Calculated properties

Y2InCu3 [#99]
functional: DFT-PBEsol
remark: without LO-TO splitting
highest-frequency Γ mode without LO–TO splitting: 182 cm^-1

ordered Rb0.5K0.5Au2P [#82]
functional: MACE-MPA-0 (machine-learned potential)
remark: without LO-TO splitting
highest-frequency Γ mode without LO–TO splitting: 431 cm^-1

B1 CdSe, +2% biaxial strain in the (001) plane
functional: DFT-r2SCAN
remark: without LO-TO splitting
highest-frequency Γ mode without LO–TO splitting: 116 cm^-1
measured: unstrained CdSe (wurtzite, P63mc): zone-centre TO phonon 166 cm⁻¹ (A1 (E parallel to c))

B3N2P [#44], -1% biaxial strain in the (100) plane
functional: DFT-r2SCAN
remark: without LO-TO splitting
highest-frequency Γ mode without LO–TO splitting: 1039 cm^-1

Nb2Co [I4/mmm]
functional: PET-OMat-S (machine-learned potential)
remark: without LO-TO splitting
highest-frequency Γ mode without LO–TO splitting: 224 cm^-1

TaWNb2C4 [#156]
functional: DFT-PBEsol
remark: without LO-TO splitting
highest-frequency Γ mode without LO–TO splitting: 715 cm^-1

CaAgGe [#194]
functional: DFT-PBEsol
remark: without LO-TO splitting
highest-frequency Γ mode without LO–TO splitting: 219 cm^-1

LaZnPO [#166], -4.5% uniaxial strain along [11-20]
functional: DFT-HSE06
remark: without LO-TO splitting
highest-frequency Γ mode without LO–TO splitting: 419 cm^-1

ZnHfO3 [#161]
functional: r²SCAN+D3(BJ)
remark: without LO-TO splitting
highest-frequency Γ mode without LO–TO splitting: 765 cm^-1

double perovskite Ba2ZnWO6, +2.4% biaxial strain in the (110) plane
functional: DFT-PBEsol
remark: without LO-TO splitting
highest-frequency Γ mode without LO–TO splitting: 784 cm^-1
measured: unstrained Ba2ZnWO6 (Fm-3m): highest zone-centre phonon 822 cm⁻¹ (powder, Raman)

SnTaNbO6 [Cm], +1% biaxial strain in the (001) plane, other dimensions held
functional: DFT-HSE06
remark: doubtful: a control may not isolate what it is meant to, or may not be quite as described; without LO-TO splitting
highest-frequency Γ mode without LO–TO splitting: 896 cm^-1

Ta5MoCN5 [P3m1]
functional: SevenNet-0 (machine-learned potential)
remark: without LO-TO splitting
highest-frequency Γ mode without LO–TO splitting: 676 cm^-1